Calculated properties

As measured, P4S3 (Pnma) has a = 10.456, b = 9.548, c = 13.625 Å (diffraction, on the paper's own axes). With HSEsol, we obtain for alpha-P4S3 (Pnma) a lattice constant a of 10.397 Å, a lattice constant b of 9.548 Å and a lattice constant c of 14.433 Å.
Calculations on MnGeAs2 (I-42d) with RPBE yield a lattice constant a of 5.893 Å and a lattice constant c of 11.300 Å.
Measurements on B9BaLiO15 (R-3c) find a = 10.964, c = 17.033 Å (293 K, diffraction). With RPBE, we obtain for B9BaLiO15 (R-3c) a lattice constant a of 11.326 Å and a lattice constant c of 17.376 Å.
When F3In (R-3c) is measured, a = 5.419, c = 14.43 Å (VF3 type). Calculations on F3In (R-3c) with HSE06+D3 yield a lattice constant a of 5.316 Å and a lattice constant c of 14.546 Å.
Experimentally, NdPt2 (Fd-3m) has a = 7.694 Å (C15 Cu2Mg type). Calculations on C15 NdPt2 with HSEsol yield a lattice constant a of 7.672 Å.
In the lab, SSm (Fm-3m) shows a = 5.967 Å (rock salt (NaCl type), black phase, 300 K, x-ray diffraction). Calculations on rock-salt SSm (Fm-3m) (4f states included as valence states) with LDA yield a lattice constant a of 5.627 Å.
In experiments on FeGe2 (I4/mcm), a = 5.89, c = 4.936 Å (4.2 K, neutron powder diffraction). Calculations on CuAl2-type FeGe2 with r2SCAN yield a lattice constant a of 5.919 Å and a lattice constant c of 4.925 Å.
Experimentally, AlTi4N3 (P63/mmc) has a = 2.99, c = 23.37 Å. Calculations on AlTi4N3 (P63/mmc) with PBE+D3 yield a lattice constant a of 2.960 Å and a lattice constant c of 23.202 Å.
In experiments on Ta (Im-3m), a = 3.306 Å (cubic, powder). Calculations on α-Ta with revTPSS yield a lattice constant a of 3.281 Å.
Experimentally, HoPt2 (Fd-3m) has a = 7.591 Å (diffraction). With vdW-DF-cx, we obtain for cubic Laves phase HoPt2 a lattice constant a of 7.579 Å.
In the lab, AgZr2 (I4/mmm) shows a = 3.253 Å (C11b). With r²SCAN0, we obtain for AgZr2 (I4/mmm) a lattice constant a of 3.265 Å and a lattice constant c of 12.001 Å.
In experiments on AuZr3 (Pm-3n), a = 5.482 Å (A15). With r2SCAN, we obtain for A15 AuZr3 a lattice constant a of 5.506 Å.
Experimentally, LuN (Fm-3m) has a = 4.766 Å (rock-salt). With PBE, we obtain for rock-salt LuN a lattice constant a of 4.762 Å.
In experiments on KLuW2O8 (C2/c), a = 10.576, b = 10.214, c = 7.487 Å (single crystal, single-crystal X-ray diffraction, on the paper's own axes). With revPBE, we obtain for KLuW2O8 (C2/c) a lattice constant a of 11.027 Å, a lattice constant b of 10.433 Å, a lattice constant c of 7.715 Å and a cell angle β of 131.60 degrees.
In the lab, LaRu2 (Fd-3m) shows a = 7.704 Å (powder, 293 K, X-ray diffraction). Calculations on C15 LaRu2 with r2SCAN yield a lattice constant a of 7.690 Å.
When Hg3K2S8Sn2 (Aea2) is measured, a = 19.563, b = 9.853, c = 8.467 Å (293 K, diffraction, on the paper's own axes). Calculations on Hg3K2S8Sn2 (Aea2) with PBE yield a lattice constant a of 20.041 Å, a lattice constant b of 10.071 Å and a lattice constant c of 8.912 Å.
Calculations on CoGa2O4 (Imma) with PBE+D3 (remark: D3 may have made this false) yield a lattice constant a of 5.752 Å, a lattice constant b of 5.980 Å and a lattice constant c of 8.454 Å.
As measured, OsAs2 (Pnnm) has a = 5.412, b = 6.19, c = 3.013 Å (on the paper's own axes). Calculations on omeiite (OsAs2) (Pnnm) with r²SCAN+D3 yield a lattice constant a of 5.402 Å, a lattice constant b of 6.185 Å and a lattice constant c of 3.022 Å.
In experiments on Ag2Gd (I4/mmm), a = 3.728, c = 9.296 Å (MoSi2 type, X-ray diffraction). Calculations on Ag2Gd (I4/mmm) with PBEsol yield a lattice constant a of 3.694 Å and a lattice constant c of 9.229 Å.
Experiment gives CMgNi3 (Pm-3m) a = 3.812 Å (cubic anti-perovskite). With r²SCANh, we obtain for perovskite CMgNi3 a lattice constant a of 3.770 Å.
Measurements on LiO2V (R-3m) find a = 2.84, c = 14.7 Å (α-NaFeO2 type). Calculations on O3-LiO2V with revPBE yield a lattice constant a of 2.895 Å and a lattice constant c of 15.034 Å.
Experiment gives CdCsGdSe3 (Cmcm) a = 4.278, b = 15.832, c = 11.155 Å (153 K, diffraction, on the paper's own axes). Calculations on CdCsGdSe3 (Cmcm) with BLYP yield a lattice constant a of 4.444 Å, a lattice constant b of 16.804 Å and a lattice constant c of 11.585 Å.
As measured, Ga2S4Zn (I-4) has a = 5.274, c = 10.44 Å (defect chalcopyrite, 298 K, structure uncertain). With revPBE, we obtain for defect chalcopyrite Ga2S4Zn a lattice constant a of 5.441 Å and a lattice constant c of 10.605 Å.
In the lab, CuSiO3·H2O (R-3) shows a = 14.61, c = 7.8 Å (dioptase (phenacite type), 298 K, X-ray diffraction). Calculations on CuSiO3·H2O (R-3) with optB86b-vdW yield a lattice constant a of 14.643 Å and a lattice constant c of 7.790 Å.
When K2WO4 (C2/m) is measured, a = 12.39, b = 6.105, c = 7.56 Å (crystal structure determination, on the paper's own axes). With r2SCAN, we obtain for K2WO4 (C2/m) a lattice constant a of 12.377 Å, a lattice constant b of 6.088 Å, a lattice constant c of 7.536 Å and a cell angle β of 115.78 degrees.
Calculations on GdH2NO5 (P2_1) with PBEsol yield a lattice constant a of 6.310 Å, a lattice constant b of 3.698 Å, a lattice constant c of 7.672 Å and a cell angle β of 96.05 degrees.
As measured, HfPdSn (F-43m) has a = 6.299 Å (diffraction). With PBE+D3, we obtain for half-Heusler HfPdSn (F-43m) a lattice constant a of 6.302 Å.
Measurements on HoPO4 (I41/amd) find a = 6.892, c = 6.034 Å (powder X-ray diffraction). With MS2, we obtain for HoPO4 (I41/amd) a lattice constant a of 6.853 Å and a lattice constant c of 5.970 Å.
In the lab, Li2S (Fm-3m) shows a = 5.708 Å (antifluorite). Calculations on antifluorite Li2S (Fm-3m) with r²SCAN+rVV10 yield a lattice constant a of 5.673 Å.
When O3PbSi (P2/c) is measured, a = 11.195, b = 7.037 Å (single crystal, single-crystal X-ray diffraction, on the paper's own axes). With revPBE, we obtain for O3PbSi (P2/c) a lattice constant a of 11.618 Å, a lattice constant b of 7.291 Å, a lattice constant c of 13.421 Å and a cell angle β of 119.65 degrees.
With LDA, we obtain for LiBH4 (Pnma) a lattice constant a of 6.864 Å, a lattice constant b of 4.200 Å and a lattice constant c of 6.390 Å.
In experiments on CCaO3 (Pnma), a = 5.742, b = 4.963, c = 7.968 Å (diffraction, on the paper's own axes). With BLYP, we obtain for aragonite CCaO3 a lattice constant a of 5.906 Å, a lattice constant b of 5.046 Å and a lattice constant c of 8.088 Å.